DFT results

With HISS, we obtain for a freestanding sheet of BiSBr (P2_1/m, no. 11) (number of layers: 3) an electron effective mass m* of 0.27 m_0.
Calculations on a neutral C vacancy (next to 1 Mo and 3 Si) in Ti2Si2MoC5 (R3m) (40-atom cell) with PBEsol yield a near-Fermi-level density of states (DOS, window half-width ≈ 0.4 eV) of 0.322 states/eV per atom.
With MS-PBEl, we obtain for neutral vanadium on the Ga site (site 1 of 2) in V12Ga3Sn (Pmmm, no. 47) (32 atoms per supercell, pure elements as reference) (remark: doubtful: it includes the strain energy of another functional's geometry) an energy of formation of 0.5 eV.
Calculations on a Bi substitutional on Te (BiTe) in Mo2ReS5Te (Cm, no. 8) (site fraction 1/4) with rVV10 yield a substitution energy E_sub of 0.0 eV.
Calculations on the (010) surface plane of YWN3 (C2/m, no. 12) (3.6 Å thick film) with HSE06 yield an electron affinity of 3.9 eV.
Calculations on cubic Laves phase GdNi2 with PBEsol+DMFT yield a largest lasting magnetic moment of any d shell in the paramagnetic regime of 0.049 Bohr magnetons and a largest instantaneous d-shell magnetic moment of 1.025 Bohr magnetons.
Calculations on a neutral Al vacancy (site 4 of 4) in In2Al4PSb5 (P1) (24-atom cell, from the pure elements) with PET-OMat-S (machine-learned potential) yield an energy of formation of 2.8 eV.
With PET-OMat-S (machine-learned potential), we obtain for the (10-10) surface plane of HfPtGe (P-62m, no. 189) (17.4 Å thick film) a surface energy σ of 1.9 J m⁻².
With HSE06, we obtain for the (110) surface plane of ScNbO4 (C2/m, no. 12) (11.1 Å thick film) an E_vac − E_VBM of 8.0 eV.
Calculations on a neutral missing Co atom (VCo) in HfCoAl2 (P4/mmm, no. 123) (32 atoms per supercell, pure elements as reference) with PET-OMat-S (machine-learned potential) yield an energy of formation of 1.0 eV.
Calculations on a (010) film of MnFe3Co (about 8 Å thick (on the ordered crystal's own axes), with Pd for the outermost Mn) with r2SCAN yield a magnetic moment of 2.4 μB/atom.
With DSH, we obtain for a neutral missing Na atom (VNa) in Na2Li2HfO4 (C2/m, no. 12) (periodic cell with 27 atoms) a calculated max. energy gap near E_F of 3.697 eV, a net spin magnetization integrated over the cell of 1 Bohr magnetons and a largest atomic spin magnetic moment of 0.448 Bohr magnetons.
Calculations on double perovskite MgLa2IrO6 with r2SCAN yield an average volume per atom of 12 A^3/atom.
Calculations on Ta10W (C2/m) with PET-OMat-S (machine-learned potential) (remark: without LO-TO splitting) yield a highest optical phonon frequency at Γ of 155 cm^-1.
With LDA, we obtain for a Co substitutional on Nb (CoNb) in A15 Nb3Si (site fraction 1/24) a near-Fermi-level density of states (DOS, window half-width ≈ 0.4 eV) of 0.955 states/eV per atom.
Calculations on a Co substitutional on Li (CoLi) (site 1 of 3) in Li7TaO6 (R3, no. 146) (site fraction 1/14) with HSE06 (remark: doubtful: it includes the strain energy of another functional's geometry) yield a substitution energy E_sub of 2.7 eV.
With DD-PBE0, we obtain for a B substitutional on Al (BAl) in chalcopyrite AgAlS2 (I-42d, no. 122) (site fraction 1/10) a calculated max. energy gap near E_F of 3.395 eV and a calculated ε(lowest unoccupied) − ε(highest occupied) of 3.395 eV. When undoped AgAlS2 (I-42d) is measured, the band gap is 3.13 eV (single crystal, room-temperature gap).
Calculations on Cs2RbMg12As9 (Cmmm) with SevenNet-0 (machine-learned potential) yield an arithmetic mean of the Voigt and Reuss shear moduli of 11.72 GPa, an E_VRH of 29.88 GPa, a highest zone-center phonon frequency of the computed cell of 309.8 cm^-1, an E_mix (ref. CsMg4As3 and RbMg4As3, both P4/mmm) of 0.327 meV per atom, a Poisson's ratio from the Hill-averaged bulk and shear moduli of 0.275 and a polycrystalline longitudinal sound velocity of 3.356 km s⁻¹.
With PBEsol, we obtain for Ge substituting for Sn in AgCuZnSnSe4 (I-4) (1 in 4) a substitution energy E_sub of 0.3 eV.
Calculations on the (100) surface plane of Rb2CuAuCl2Br4 (I4/mmm, no. 139) (11.1 Å thick film) with HISS yield an electron affinity of 5.5 eV.
Calculations on a neutral Hf-on-Ti antisite in Hf3Ti2Sb3 (P63/mcm) (32-atom cell) with r²SCAN+SOC yield a near-Fermi-level density of states (DOS, window half-width ≈ 0.4 eV) of 0.744 states/eV per atom.
Calculations on the (010) surface of CoNi5 (Cmmm) (10.4 Å film) with HSEsol (remark: doubtful: it includes the strain energy of another functional's geometry) yield a surface energy σ of 2.3 J m⁻².
Calculations on a neutral Ni-on-Ir antisite (8-fold site) in Ir2PtNiAl4 (P4mm) (32-atom cell) with HSE06 yield a near-Fermi-level density of states (DOS, window half-width ≈ 0.4 eV) of 0.217 states/eV per atom.
Calculations on the (11-20) surface plane of wurtzite MnTe (8.9 Å thick film) with LDA (remark: not the ground state) yield a workfunction of 4.8 eV. In experiments on MnTe (P63mc), the work function is 4.2 eV (film, UPS).